DFT results

tetragonal CuNi4O5 in I4/mmm, tetragonal was studied in r2SCAN+U, where its atomic volume equals 9.2 Å³ per atom. Within r2SCAN+rVV10, orthorhombic AgGaNb2S5 in Pca21, orthorhombic is found to have an atomic volume of 19.1 Å³ per atom. trigonal Ni2Rh2O5 in P-3, trigonal was studied in r2SCAN+U, where its atomic volume equals 10.1 Å³ per atom. Within r2SCAN+rVV10, orthorhombic MgZrSnO4 in Pnma, orthorhombic is found to have an atomic volume of 12.5 Å³ per atom. Within r2SCANh, cubic V2SiO4 in Fd-3m, cubic is found to have an atomic volume of 9.9 Å³ per atom. orthorhombic LiBe4N3 in Cmcm, orthorhombic was studied in r²SCAN, where its atomic volume equals 7.9 Å³ per atom. triclinic In2MoO3 in P1, triclinic was studied in r²SCAN, where its atomic volume equals 15.2 Å³ per atom. Within r²SCAN, tetragonal Fe4Al4Ge in P4/m, tetragonal is found to have an atomic volume of 13.4 Å³ per atom. W2SiO6 in P21 was studied in r²SCAN, where its atomic volume equals 11.3 Å³ per atom. Within r2SCAN+rVV10, monoclinic GaMoTe2 in C2/m, monoclinic is found to have an atomic volume of 32.0 Å³ per atom. Within r²SCAN, Li3SrGaSe4 in Pnma is found to have an atomic volume of 24.7 Å³ per atom. LaRhB in Cmmm was studied in r²SCAN, where its atomic volume equals 17.8 Å³ per atom. orthorhombic CaCo3Cu5 in Imm2, orthorhombic was studied in r²SCAN, where its atomic volume equals 13.4 Å³ per atom. Cu2HgRuSe4 in I-42m was studied in r2SCAN+rVV10, where its atomic volume equals 22.3 Å³ per atom. Within r²SCAN, monoclinic ScGe3N5 in P21/m, monoclinic is found to have an atomic volume of 12.7 Å³ per atom. Within r2SCAN+rVV10, IrWO5 in Cc is found to have an atomic volume of 11.3 Å³ per atom. hexagonal Sc3B in P-6m2, hexagonal was studied in r²SCAN, where its atomic volume equals 19.1 Å³ per atom. Within r²SCAN, monoclinic Y8Si in C2/m, monoclinic is found to have an atomic volume of 31.3 Å³ per atom. Ba2NiIrO6 in R-3m was studied in r²SCAN, where its atomic volume equals 13.6 Å³ per atom. rhombohedral CaMo3P in R-3m, rhombohedral was studied in r²SCAN, where its atomic volume equals 18.9 Å³ per atom. Within r²SCAN, tetragonal Nb3NiSi2 in I4/mmm, tetragonal is found to have an atomic volume of 15.1 Å³ per atom. calciborite (CaB2O4) was studied in r²SCAN, where its atomic volume equals 10.3 Å³ per atom. As measured, it has a volume of 10.35 Å³/atom (diffraction). Within r²SCAN, tetragonal CaMo4Au2 in I4/mmm, tetragonal is found to have an atomic volume of 18.7 Å³ per atom. orthorhombic CaSnN2 in Fdd2, orthorhombic was studied in r2SCAN+rVV10, where its atomic volume equals 14.6 Å³ per atom. Within r²SCAN, orthorhombic Ba2HfReN5 in Cmcm, orthorhombic is found to have an atomic volume of 18.0 Å³ per atom. SrIn2 in P63/mmc was studied in r²SCAN, where its atomic volume equals 29.8 Å³ per atom. cubic NbO2F in Im-3, cubic was studied in r²SCAN, where its atomic volume equals 19.6 Å³ per atom. cubic ThTe in Fm-3m, cubic was studied in r2SCAN+rVV10, where its atomic volume equals 31.2 Å³ per atom. Experimentally, ThTe (Pm-3m) has a volume of 27.96 Å³/atom (diffraction). Within r2SCAN+U, CoGaNbO6 in Pna21 is found to have an atomic volume of 11.9 Å³ per atom. rhombohedral Sr2Zr7O16 in R-3, rhombohedral was studied in HSE06, where its atomic volume equals 12.7 Å³ per atom. Within r²SCAN, rhombohedral Na4MoSe5 in R-3m, rhombohedral is found to have an atomic volume of 22.8 Å³ per atom. Within r2SCAN+U+rVV10, tetragonal Sn2VO4 in P42/mbc, tetragonal is found to have an atomic volume of 14.7 Å³ per atom.